scheelite-type CaMoO4 (space group I41/a) by r²SCAN (remark: without LO-TO splitting) → highest zone-center phonon 895 cm-1 [measured: highest zone-centre phonon = 877 cm⁻¹ (Raman spectroscopy)]
MnNd₂O₆Rh (space group P2₁/c, monoclinic) by r²SCAN (remark: without LO-TO splitting) → highest zone-center phonon 651 cm-1
α-strontium metatantalate by HSE (remark: without LO-TO splitting) → highest zone-center phonon 926 cm-1
scheelite-type BaWO4 (space group I41/a) by HSE (remark: without LO-TO splitting) → highest zone-center phonon 960 cm-1 [measured: highest zone-centre phonon = 925 cm⁻¹ (spontaneous Raman)]
GeOSr₃ (space group Pnma, orthorhombic) by r²SCAN (remark: without LO-TO splitting) → highest zone-center phonon 363 cm-1
BaV₂O₆ (barium metavanadate) (space group C222, orthorhombic) by HSE (remark: without LO-TO splitting) → highest zone-center phonon 1038 cm-1
Nd2O2(O2) (space group C2/m) by HSE (remark: without LO-TO splitting) → highest zone-center phonon 945 cm-1
La₄O₁₂Ti₃ (space group R-3, rhombohedral) by HSE (remark: without LO-TO splitting) → highest zone-center phonon 772 cm-1
AgAuCl₄ (silver tetrachloroaurate) (space group C2/c, monoclinic) by r2SCAN+D4 (remark: without LO-TO splitting) → highest zone-center phonon 348 cm-1
NbNpO₄ (space group C2/c, monoclinic) by r²SCAN (remark: without LO-TO splitting) → highest zone-center phonon 723 cm-1
BiO₆Y₃ (space group R-3, rhombohedral) by r²SCAN (remark: without LO-TO splitting) → highest zone-center phonon 576 cm-1
BaCa₂O₃ (space group P-3m1, trigonal) by r²SCAN (remark: without LO-TO splitting) → highest zone-center phonon 490 cm-1
cubic MgO₆Pb₂Te by HSE (remark: without LO-TO splitting) → highest zone-center phonon 789 cm-1 [measured: highest zone-centre phonon = 761 cm⁻¹ (powder, Raman)]
inverse trirutile Cr2WO6 (space group P42/mnm) by r²SCAN (remark: without LO-TO splitting) → highest zone-center phonon 848 cm-1
Lu₂MoO₆ (space group C2/c, monoclinic) by HSE (remark: without LO-TO splitting) → highest zone-center phonon 908 cm-1
Zr3SnO8 (space group P1) by r²SCAN (remark: without LO-TO splitting) → highest zone-center phonon 752 cm-1
Ba₂HfO₆Ti (space group Fm-3m, cubic) by r²SCAN (remark: without LO-TO splitting) → highest zone-center phonon 786 cm-1
Mg₂O₃Zn (space group P-3m1, trigonal) by r²SCAN (remark: without LO-TO splitting) → highest zone-center phonon 635 cm-1
BaBeSiO4 (space group Cm) by r²SCAN (remark: without LO-TO splitting) → highest zone-center phonon 975 cm-1
Ca₃Mn₂O₇ (space group Cmc2₁, orthorhombic) by r²SCAN (remark: without LO-TO splitting) → highest zone-center phonon 801 cm-1
Hf₃O₈Zr (space group P-1, triclinic) by r²SCAN (remark: without LO-TO splitting) → highest zone-center phonon 765 cm-1
AlMoO₇V (space group Pnma, orthorhombic) by r²SCAN (remark: without LO-TO splitting) → highest zone-center phonon 1083 cm-1
GeLa₂MgO₆ (space group R-3, rhombohedral) by HSE (remark: without LO-TO splitting) → highest zone-center phonon 732 cm-1
ScNbO₄ (scandium niobate) (space group C2/c, monoclinic) by r²SCAN (remark: without LO-TO splitting) → highest zone-center phonon 808 cm-1
wolframite-type manganese molybdate by r2SCAN+U (remark: without LO-TO splitting) → highest zone-center phonon 831 cm-1 [measured: MnMoO4 (C2/m): highest zone-centre phonon = 944 cm⁻¹ (powder, Raman spectroscopy)]
CaCrLaMoO₆ (space group Pc, monoclinic) by r2SCAN+U (remark: without LO-TO splitting) → highest zone-center phonon 755 cm-1
CaWO₄ (calcium tungstate) (space group I4₁/a, tetragonal) by r2SCAN+U (remark: without LO-TO splitting) → highest zone-center phonon 924 cm-1 [measured: highest zone-centre phonon = 910 cm⁻¹ (spontaneous Raman)]
pyrite-type MgSe2 (space group Pa-3) by r2SCAN+rVV10 (remark: without LO-TO splitting) → highest zone-center phonon 273 cm-1
BO₃Tl (space group R-3c, rhombohedral) by HSE (remark: without LO-TO splitting) → highest zone-center phonon 1235 cm-1
Ca₃MoO₆ (space group P2₁/c, monoclinic) by r²SCAN (remark: without LO-TO splitting) → highest zone-center phonon 780 cm-1
AsSe₂ (space group C2, monoclinic) by r2SCAN+D4 (remark: without LO-TO splitting) → highest zone-center phonon 281 cm-1
O₆Si₂Zr (space group C2/c, monoclinic) by r²SCAN (remark: without LO-TO splitting) → highest zone-center phonon 1109 cm-1